Calculated properties

Task: estimate the optB86b-vdW+SOC result for Co<sub>2</sub>Pd<sub>3</sub>Pt<sub>3</sub> [Fmmm, orthorhombic].
Answer: theoretical electronic band gap 0.00 eV

Task: estimate the r2SCAN result for ordered Mg<sub>1.5</sub>Zn<sub>0.5</sub>GeO<sub>4</sub> [P-3m1, trigonal] (on the lattice of Mg3ZnSi2O8).
Answer: theoretical electronic band gap 3.88 eV

Task: estimate the r²SCAN+D4 result for cubic calcium fluoride (-1% uniaxial strain along [110]) (remark: without LO-TO splitting).
Answer: highest phonon wavenumber at q = 0 (without LO–TO splitting) 336 1/cm
When unstrained CaF2 (fluorite, Fm-3m) is measured, the highest zone-centre phonon is 320 cm⁻¹ (Raman spectroscopy).

Q: What does r2SCAN give for AgCdPO<sub>4</sub> [I-4, tetragonal]?
A: The E<sub>form</sub> is -1.69 eV atom⁻¹.

Task: estimate the r2SCAN result for ordered BaFeRhAs<sub>1.5</sub>P<sub>0.5</sub> [C2, monoclinic].
Answer: crystal density 6.981 g cm⁻³, average nearest-neighbour interatomic distance 2.515 Å, cell parameter a 5.618 Å, unit-cell parameter b 12.78 Å, lattice parameter c 5.619 Å and angle β between the conventional lattice vectors a and c 90.26 °

Q: What does MACE-MPA-0 (machine-learned potential) give for LiKSO<sub>4</sub> [I-4, tetragonal]?
A: The E<sub>form</sub> is -2.04 eV atom⁻¹.

Q: What does PET-MAD-S 1.6 (machine-learned potential) give for Cd5SSe3Te [R3m]?
A: The bulk modulus K is 47 GPa.

Task: estimate the rSCAN result for D03 Mg<sub>3</sub>Y.
Answer: V/N 24.4 A^3/atom

Task: estimate the r2SCAN result for ordered Hf<sub>0.75</sub>Zr<sub>0.25</sub>O<sub>2</sub> [C2/m, monoclinic].
Answer: V/N 12.6 A^3/atom

Q: What does PBEsol give for Sr<sub>2</sub>InO<sub>3</sub>F [P4/nmm, tetragonal]?
A: The orientationally averaged effective hole mass (harmonic average) is 0.844 m_e.

Q: What does GW (G₀W₀@r²SCAN) give for ordered Rb<sub>2</sub>Se<sub>0.5</sub>Te<sub>0.5</sub> [R-3m, rhombohedral] (-1.2% biaxial strain in the (11-20) plane)?
A: The theoretical electronic band gap is 3.37 eV.

Q: What does PBEsol+D3 give for CsLiTeBr<sub>6</sub> [P312, trigonal]?
A: The V/N is 36.3 A^3/atom.

Task: estimate the optB88-vdW result for TiZrAg [I4mm].
Answer: V/N 19.4 A^3/atom

Q: What does PBEsol give for Hf<sub>3</sub>TaCN<sub>3</sub> [Pm-3m, cubic]?
A: The D(E) averaged from about 0.2 eV below to about 0.2 eV above E<sub>F</sub> is 0.295 states/eV per atom.

Q: What does r2SCAN give for scheelite-type CaMoO4 [I41/a] (+1% biaxial strain in the (110) plane, other dimensions held)?
A: The lowest ω<sub>opt</sub>(Γ) (< 0 if imaginary) is 112.5 1/cm.

Task: estimate the PBEsol result for CsAgCdO2 [C2/m] (remark: doubtful: the gap is so narrow that the bands may be crossed or inverted).
Answer: theoretical E<sub>g</sub> (direct) 0.126 eV